DFT-HSE06 predicts that scheelite-type SrWO4 (remark: the highest polar mode's) has a TO phonon wavenumber at the Brillouin zone centre of 818 cm⁻¹. OFR2 gives rock-salt NbC (space group Fm-3m, no. 225) (remark: without LO-TO splitting) a maximum zone-center phonon frequency (no LO-TO splitting) of 521 cm⁻¹. As measured, it has a zone-centre TO phonon of 17 THz (zone-centre optical mode, TO and LO not distinguished). AM05 gives NiO (space group Fm-3m, no. 225) a V/N of 8.7 A^3/atom. Measurements on it find a volume of 9.11 Å³/atom (diffraction). PBE+D3 predicts that GdAlO3 perovskite (space group Pnma, no. 62) has a C33 of 367 GPa, a C44 of 136 GPa and a C66 of 150 GPa. r2SCAN, corrected for spin-orbit coupling gives C14 HfMn2 (space group P63/mmc, no. 194) a ΔEf of -0.20 eV atom⁻¹. When it is measured, the formation enthalpy is -61 kJ/mol (give or take 0.021, by direct synthesis calorimetry). DFT (LDA) gives alpha-Bi2O2(SeO3) a high-frequency relative permittivity of 5.40. optB86b-vdW gives NdN (space group Fm-3m, no. 225) a ΔEf of -1.55 eV atom⁻¹. When it is measured, the formation enthalpy is -73 kcal/mol (NaCl type). DFT-r2SCAN predicts that orthorhombic Mo2C has a V/N of 12.4 A^3/atom. r2SCANh gives wurtzite CdS (space group P63mc) a calculated lowest direct bandgap of 2.22 eV. Experimentally, it has a band gap of 2.42 eV (wurtzite, at Γ). r2SCANh gives Sr2Si5N8 (space group Pmn21, no. 31) (structure from r2SCAN relaxation) a calculated energy gap of 4.43 eV. Measurements on it find an optical gap of 4.4 eV (approximate, reflection spectrum). optB88-vdW gives FeOCl (space group Pmmn) a V/N of 16.2 A^3/atom. In the lab, it shows a volume of 16.47 Å³/atom (diffraction). DFT-PBE gives CaBi2 (space group Cmcm) an a-axis length of 4.811 Å, a lattice constant b of 17.138 Å and a cell length c of 4.585 Å. In the lab, it shows a = 4.721, c = 4.619 Å (ZrSi2-type orthorhombic, 273 K, Cmcm setting, powder X-ray diffraction, on the paper's own axes). MS2 predicts that Mo5Ge3 (space group P63/mcm, no. 193) has a spin moment of molybdenum of 0.00 Bohr magnetons. r2SCANh gives cubic TiBr4 a calculated lowest direct bandgap of 3.82 eV. HSEsol gives BaEr2ZnO5 (space group Pnma, no. 62) (remark: 4f levels left out) a calculated energy gap of 4.67 eV. revPBE+D3 gives CePt (space group Cmcm) a ΔEf of -0.89 eV atom⁻¹. In experiments on CePt (Cmcm), the formation enthalpy is -1.076 eV/atom (298 K, high temperature calorimetry). PET-OMATPES (a learned potential that was trained on r2SCAN), at its own relaxed structure and not DFT's gives AuCl3 (space group P21/c, no. 14) a ΔEf of -0.41 eV atom⁻¹. Measurements on it find a formation enthalpy of -117.6 kJ/mol (298.15 K). HSE06, corrected for spin-orbit coupling gives Ba6BiB3S12 (space group P21/c) a calculated energy gap of 3.11 eV. r2SCAN-L gives rhombohedral Sb2Te3 (space group R-3m, no. 166) a V/N of 34.7 A^3/atom. Measurements on Sb2Te3 (R-3m) find a volume of 31.97 Å³/atom (302 K, diffraction). r2SCANh predicts that Lu5In3 (space group P63/mcm, no. 193) has a V/N of 26.9 A^3/atom. PBE+D3 gives cubic RbCaF3 an a-axis length of 4.477 Å. In experiments on it, a = 4.452 Å (cubic perovskite, X-ray powder diffraction). r2SCAN0 predicts that Si has a high-frequency relative permittivity of 10.6. As measured, it has an electronic permittivity of 11.83 (at 3542 nm, at 0.35 eV, below the gap). G₀W₀@r2SCAN gives SrHfO3 (space group Pnma, no. 62) (structure from r2SCAN relaxation) a calculated lowest direct bandgap of 6.58 eV. As measured, SrHfO3 (Pnma) has a band gap of 6.1 eV (film, spectroscopic ellipsometry). LAK gives vacancy-ordered double perovskite Cs2SnBr6 (space group Fm-3m, no. 225) a ΔEf of -1.41 eV atom⁻¹. BLYP predicts that monoclinic K3YF6 has an a-axis length of 6.453 Å, a lattice constant b of 6.687 Å, a cell length c of 11.211 Å and a β angle of 124.31 degrees. Measurements on it find a = 6.338, b = 6.543 Å (single crystal, single-crystal X-ray diffraction, on the paper's own axes). DFT (LDA) gives CdSb (space group Pbca, no. 61) a B0 of 53 GPa. LAK gives CdSnP2 chalcopyrite a longitudinal sound velocity of 4.78 km/s, a transverse sound velocity of 2.65 km/s and a TD of 291 K. When it is measured, the Debye temperature is 264 K (chalcopyrite). DFT-PBE predicts that cubic NaClO3 has a B0 of 23 GPa. As measured, it has a bulk modulus of 25.9 GPa (single crystal, 298 K, from single-crystal elastic constants). BLYP gives B2 CsI an εs of 12.2. When it is measured, the static permittivity is 6.54 (290 K). B3LYP predicts that NaCl-type SmTe (4f electrons treated as valence, r2SCAN+U geometry) has a calculated lowest direct bandgap of 1.40 eV. Measurements on it find a band gap of 0.63 eV (cubic, 4f-5d transition). HSE06+D3 gives Rh2FeSn (space group I4/mmm, no. 139) a net magnetization of 1.07 μB/atom. In experiments on it, the saturation moment per atom is 0.925 μB (tetragonally distorted Heusler, 4.2 K). r2SCAN0 gives FeB-type ThSi an a-axis length of 7.920 Å, a lattice constant b of 4.149 Å and a cell length c of 5.924 Å. In experiments on it, a = 7.88, b = 4.15, c = 5.89 Å (diffraction, on the paper's own axes).